First-principles data

SnSSe in C2/m, -2% uniaxial strain along [010] by PBEsol0 => theoretical direct band gap 2.360 eV
NiTi2 in Fm-3m by r2SCAN => mean density of states in a window of roughly ±0.2 eV centred on EF 1.589 states/eV per atom
BaPbSn2O6 in P4/mmm by PBE => theoretical band gap 1.0 eV
CuSbSe2 (copper antimony diselenide) in R3m by PBE => mean density of states in a window of roughly ±0.2 eV centred on EF 0.453 states/eV per atom, avg. Fermi velocity vF 3.677 10⁵ m/s
gray antimony (Sb) by SevenNet-l3i5 (machine-learned potential) (remark: without LO-TO splitting) => maximum zone-center phonon frequency (no LO-TO splitting) 150 cm-1; vs measured: highest zone-centre phonon 149.2 cm⁻¹ (rhombohedral beta-phase (grey arsenic type), Raman spectroscopy)
YSc2AlN4 in I4/mmm by PBEsol => ΔHf -1.7 eV/atom
Ba2SnRuO6 in Fm-3m by SevenNet-l3i5 (machine-learned potential) => compression modulus 149 GPa
NbNiAl2 in I-4m2 by PET-OMat-S (machine-learned potential) (remark: without LO-TO splitting) => maximum zone-center phonon frequency (no LO-TO splitting) 365 cm-1
InAlAsSb in Pmm2, +2.4% uniaxial strain along [001] by PBEsol => volume per atom 29 A^3/atom
hcp indium in P6_3/mmc by PBEsol => mean density of states in a window of roughly ±0.2 eV centred on EF 0.474 states/eV per atom, avg. Fermi velocity vF 13.32 10⁵ m/s, Hill-averaged shear modulus GH 4.08 GPa, polycrystalline Young's modulus (Hill) 11.85 GPa, single-crystal elastic constant C11 45.89 GPa, single-crystal elastic constant C12 41.10 GPa; vs measured: In (A6, I4/mmm): shear modulus 3.68 GPa; In (tetragonal, I4/mmm): Young's modulus 10.5 GPa
Hf2Ti2VN5 in Imm2 by revTPSS (remark: doubtful) => highest spin moment of any atom 1.146 μB
HfTaTi2Si4 in Pmm2 by r2SCAN => mean density of states in a window of roughly ±0.2 eV centred on EF 0.470 states/eV per atom
CeFeSi in P4/nmm by PBE => magnetic moment per atom 0.0 μB per atom
zinc-blende CdS in F-43m by r2SCAN+D4 => volume per atom 25 A^3/atom; vs measured: volume 24.81 Å³/atom (diffraction)
Ge3Si3N8 in P-6, +1.5% biaxial strain in the (0001) plane by PET-OMAD-S (machine-learned potential) => volume per atom 12 A^3/atom
GaP (gallium phosphide) in R-3m by GW (G₀W₀@PBE) => theoretical direct band gap 1.871 eV; vs measured: GaP (F-43m): smallest direct gap 2.9 eV